Formula & Space group & Case & Theory & Remark & Result & expt. \\
\hline
monoclinic zirconium oxide & - & (010) surface, t_film = 10.4 Å & optB86b-vdW & - & calculated energy gap 1.70 eV & bulk ZrO2 (P21/c): band gap 5.5 eV \\
lanthanum yttriate & P21/m, monoclinic & (010) surface, t_film = 3.7 Å & HSE06@PBE & - & calculated energy gap 4.54 eV & - \\
face-centered cubic iridium & - & neutral Ir self-interstitial, 27-atom supercell, referenced to the pure elements & r2SCAN & - & energy of formation 11.38 eV & - \\
ordered Zr0.5Ti0.5Se0.5S2.5 & Pm, monoclinic & - & PBE+D3(BJ) & - & formation energy per atom -1.22 eV/atom & - \\
CdSb2 & Pna21, orthorhombic & - & PBE+D3(BJ) & - & calculated direct gap E_g,dir 0.626 eV & - \\
WC-type tantalum(III) nitride & - & neutral N vacancy defect, Ta-rich case, periodic cell with 36 atoms & MACE-MPA-0 (machine-learned potential) & - & energy of formation 1.45 eV & - \\
Sc2AgNaTe3Se & P4/mmm, tetragonal & - & r2SCAN & - & calculated energy gap 0.00 eV & - \\
ordered GeS1.4Se0.6 & P3m1, trigonal & - & PBE+D3(BJ) & - & density of states within about 0.4 eV of the Fermi energy 0.159 states/eV per atom & - \\
Al2GaIn3As2Sb4 & C2, monoclinic & - & MACE-MPA-0 (machine-learned potential) & - & G_Hill 15.76 GPa; polycrystalline Young's modulus (Hill) 42.80 GPa; highest Γ-point phonon frequency of the simulation cell 232.4 1/cm; Poisson's ratio from the Hill-averaged bulk and shear moduli 0.358; polycrystalline longitudinal sound velocity 3.379 km/s; v_t (polycrystal) 1.590 km/s & - \\
BiAuAg4 & C2, monoclinic & - & LDA & - & formation energy per atom 0.08 eV/atom & - \\
BiAgAsI & R3m, rhombohedral & - & PBE & - & unit-cell edge length a 4.214 angstrom; c lattice constant 22.89 angstrom & - \\
Sc4YN5 & I4/m, tetragonal & neutral Y vacancy defect, 40-atom supercell, referenced to the pure elements & MACE-MPA-0 (machine-learned potential) & - & energy of formation 7.27 eV & - \\
Pb5SSe2Te2 & R3m & (11-20) surface, 6.6 Å film & PBE0 & - & electron affinity 3.52 eV & - \\
WTa2 & Fmmm & (010) surface, 4.6 Å film & PET-OMAD-S (machine-learned potential) & - & surface energy 2.78 J/m2 & - \\
aluminum orthotantalate & C2/m, monoclinic & P incorporated on the O sublattice (site 1 of 4), 1-in-24 replacement & PBEsol & - & calculated largest spacing between adjacent energy levels near the Fermi level 1.319 eV; calculated energy gap between occupied and unoccupied states 0.829 eV & - \\
NbWS2Te2 & Pm & - & HSE06+D3(BJ) & - & calculated energy gap 0.00 eV & - \\
α-copper indium selenide & - & (110) surface, t_film = 4.2 Å & PW91 & - & calculated direct gap E_g,dir 1.245 eV & bulk CuInSe2 (I-42d): band gap 1.04 eV (298 K) \\
Ge4S2SeTe & Pm & sheet, 2 layers & rev-vdW-DF2 & - & cleavage energy E_cl 0.56 J/m2 & - \\
ordered MgS0.5Se0.5 & I-4m2, tetragonal & - & revPBE & - & calculated largest spacing between adjacent energy levels near the Fermi level 2.925 eV; calculated energy gap between occupied and unoccupied states 2.925 eV & - \\
ordered CdS0.5Te0.5 & P3m1, trigonal & (11-20) surface, t_film = 8.7 Å & PBEsol & - & ionization potential 5.58 eV & - \\
ZrTiN2Cl2 & P2/m & sheet, 2 layers & LDA & doubtful: it includes the strain energy of another functional's geometry & cleavage energy E_cl 0.21 J/m2 & - \\
SnSi4Ge5 & Cm & neutral Ge interstitial, 30-atom cell, from the pure elements & PBE & doubtful: it includes the strain energy of another functional's geometry & energy of formation 3.36 eV & - \\
ZrSiS & P4/nmm & - & PBEsol & - & volume per atom 16.6 Å³/atom & volume 16.95 Å³/atom (diffraction) \\
PtMnSb & F-43m, cubic & (110) surface, t_film = 10.9 Å & PBE & - & density of states within about 0.2 eV of the Fermi energy 0.368 states/eV per atom; spin polarization around the Fermi energy 53.47 %; maximum local spin moment 3.838 Bohr magnetons & - \\